Calculated properties

BeHg3Te4 [P-4m2] by SevenNet-0 (machine-learned potential) -> V/N 32.6 Å³ per atom
CsRbK4Br6 [No. 12] by r²SCAN -> V/N 39.0 Å³ per atom
1T-Nb2CS2, at 0.5 GPa by BEEF-vdW -> V/N 16.6 Å³ per atom [lab value: Nb2CS2 (P-3m1) at ambient pressure: volume 15.82 Å³/atom (diffraction)]
Y6PbGe3Si4 [P1], -4.5% biaxial strain in the (001) plane by MACE-MPA-0 (machine-learned potential) -> V/N 21.3 Å³ per atom
MgCdSi2As4 [No. 82] by HSE06 -> V/N 23.6 Å³ per atom
Na2ZnTiTe4 [No. 82] by HSE06 -> V/N 35.1 Å³ per atom
Sr2RuAlO6 [No. 225] by r²SCAN (remark: not the ground state) -> V/N 11.4 Å³ per atom
Hf3Ni2Si3Ge [No. 8] by PET-OMat-S (machine-learned potential) -> V/N 15.4 Å³ per atom
Ta3Ni2 [No. 139] by r2SCAN+rVV10 -> V/N 14.9 Å³ per atom
Hf5Zn2Al [I4/mmm] by HSE06 -> V/N 19.4 Å³ per atom
Mn3Al2Si [Cmmm] by PBEsol -> V/N 12.1 Å³ per atom
Zr4Cu3 [No. 139] by PET-OMAD-S (machine-learned potential) -> V/N 17.7 Å³ per atom
Cr8Co6PdPt [No. 10] by r²SCAN -> V/N 12.3 Å³ per atom
TaNb5Mo6 [No. 71] by r²SCAN -> V/N 16.7 Å³ per atom
Rh3Ni3Cu2Al8 [P4/mmm] by HSEsol -> V/N 12.4 Å³ per atom
C3H7NO2 [No. 2] by rVV10 -> V/N 8.9 Å³ per atom [lab value: volume 9.91 Å³/atom (diffraction)]
Sr4AgCu3 [No. 25] by MACE-MPA-0 (machine-learned potential) -> V/N 29.8 Å³ per atom
ilmenite-type ZnSnO3 [R-3], at 10 GPa by vdW-DF2 -> V/N 11.8 Å³ per atom
HfMo5 [Cmmm] by PBEsol -> V/N 16.0 Å³ per atom
CdGeTeO6 [P-31m], -0.5% biaxial strain in the (0001) plane by r2SCAN+D3(BJ) -> V/N 12.3 Å³ per atom
nickel oxide [No. 139] by PBEsol (remark: not the ground state; doubtful) -> V/N 8.7 Å³ per atom [lab value: NiO (Fm-3m): volume 9.12 Å³/atom (diffraction)]
PdIr3Ge2 [No. 187] by r²SCAN -> V/N 14.5 Å³ per atom
FeRu3 [No. 139] by PBEsol (remark: not the ground state) -> V/N 12.7 Å³ per atom
Cs3NbSe2Te2 [No. 42] by HSE06 -> V/N 46.2 Å³ per atom
W2Pd2AgAu [Imma], at 4 GPa by PBEsol -> V/N 15.3 Å³ per atom
MgAu2Ga [No. 225] by PBEsol -> V/N 16.8 Å³ per atom [lab value: MgAu2Ga (P63/mmc): volume 17.91 Å³/atom (297 K, diffraction)]
CuZnGa2 [No. 63], -1% equibiaxial strain in (010) by r²SCAN -> V/N 15.1 Å³ per atom
Rh4CuAl5 [No. 123], -1.2% equibiaxial strain in (001) by PBEsol -> V/N 12.9 Å³ per atom
Ba5Bi2OS [P4/mmm] by SCAN -> V/N 37.2 Å³ per atom
La2NSF [C2/m] by r²SCAN -> V/N 21.4 Å³ per atom
MgNiO2 [No. 47] by SevenNet-l3i5 (machine-learned potential) -> V/N 9.5 Å³ per atom
HgZnTe2 [P63mc] by r²SCAN -> V/N 31.8 Å³ per atom